Simulation summary

HSE06 gives HgBe4Se2Te3 (space group R3m, No. 160) a volume of 22.5 Å3/atom.

SevenNet-0 (machine-learned potential) predicts that La2Pd4In3Si (space group P-4m2, No. 115) has a volume of 22.2 Å3/atom.

PBEsol predicts that Ti6PdIn (space group Pm-3, No. 200) (under 1.5 GPa) has a volume of 16.2 Å3/atom.

MACE-MPA-0 (machine-learned potential) gives CrNi2Al3 (space group P4/mmm) (-1% biaxial strain in the (001) plane) (remark: not the ground state) a volume of 12.6 Å3/atom.

PET-OMAD-S (machine-learned potential) gives TaIr3Al2 (space group P63/mmc, No. 194) a volume of 14.7 Å3/atom.

r2SCAN predicts that Ir2RhSe8 (space group P-1, No. 2) has a volume of 19.8 Å3/atom.

HSE06 predicts that Fe7SnAl4 (space group P-3m1) (remark: doubtful) has a volume of 13.7 Å3/atom.

HSE06+D3 predicts that C10H22Cl4Se2Sn (space group C2/c, No. 15) (under 1 GPa) has a volume of 10.7 Å3/atom. As measured, C10H22Cl4Se2Sn (C2/c) at ambient pressure has a volume of 11.67 Å³/atom (120 K, diffraction).

r2SCAN gives MnRu3 (space group Pmmn, No. 59) a volume of 12.8 Å3/atom.

MS1 gives In5AlAs4Sb2 (space group P3m1, No. 156) a volume of 29.8 Å3/atom.

optB88-vdW predicts that V4InAlC2 (space group P-6m2, No. 187) has a volume of 12.7 Å3/atom.

PBEsol gives Rb3NaS2 (space group P-4m2, No. 115) a volume of 34.4 Å3/atom.

PET-OMat-S (machine-learned potential) gives Mg3Cd3S4Se2 (space group P3m1, No. 156) ((0001) in-plane biaxial strain of +1.5%) a volume of 26.3 Å3/atom.

MACE-MPA-0 (machine-learned potential) gives CoFe3N4 (space group Fmm2, No. 42) a volume of 9.7 Å3/atom.

HSE06 predicts that CdZn7 (space group Fm-3m, No. 225) has a volume of 16.2 Å3/atom.

PBEsol predicts that Ca2HfFeO6 (space group Fm-3m, No. 225) has a volume of 11.5 Å3/atom.

MACE-MPA-0 (machine-learned potential) gives PbGeTe6 (space group P4/mmm, No. 123) ((110) in-plane biaxial strain of +1.6%) a volume of 32.7 Å3/atom.

r2SCAN+rVV10 predicts that germanium monosulfide (space group P4/nmm, No. 129) has a volume of 20.6 Å3/atom. Experimentally, GeS (Pnma) has a volume of 20.48 Å³/atom (diffraction).

MACE-MPA-0 (machine-learned potential) gives Hg2Cd4S3Se3 (space group P3m1, No. 156) (under 2 GPa) a volume of 27.4 Å3/atom.

SevenNet-0+D3(BJ) (machine-learned potential) predicts that BeZn2SeTe2 (space group Imm2, No. 44) has a volume of 23.9 Å3/atom.

PET-OMat-S (machine-learned potential) gives Hg2ZnSeTe2 (space group P3m1, No. 156) a volume of 32.4 Å3/atom.

PBEsol predicts that GaAl2PAs2 (space group Imm2) (-2% biaxial strain in the (100) plane) has a volume of 21.4 Å3/atom.

r2SCAN gives TiTaV2O6 (space group R3, No. 146) a volume of 10.9 Å3/atom.

r2SCAN gives V3Nb2Al (space group P4/mmm, No. 123) a volume of 15.3 Å3/atom.

HSE06+D3 gives SiH8 (space group I-4m2, No. 119) a volume of 11.9 Å3/atom.

r2SCAN+D3(BJ) gives C10H4Sb2S2 (space group P21/c, No. 14) a volume of 14.9 Å3/atom.

r2SCAN gives L12 NbRu3 a volume of 14.6 Å3/atom.

SevenNet-0 (machine-learned potential) gives lanthanum titanium trioxide (space group P3m1, No. 156) a volume of 13.3 Å3/atom. Experiment gives LaTiO3 (Pm-3m) a volume of 12.05 Å³/atom (diffraction).

PBEsol predicts that Ba2ScFeO6 (space group P4/mmm, No. 123) (P4/mmm configuration, 67% heteroatomic pairs) has a volume of 12.7 Å3/atom.

r2SCAN+D3(BJ) predicts that C12H32N2S9 (space group C2, No. 5) has a volume of 11.5 Å3/atom.

PBEsol predicts that In5Al2As3Sb4 (space group R3m, No. 160) has a volume of 30.3 Å3/atom.

r2SCAN-L predicts that Ni5Au3In4 (space group P3m1) has a volume of 16.1 Å3/atom.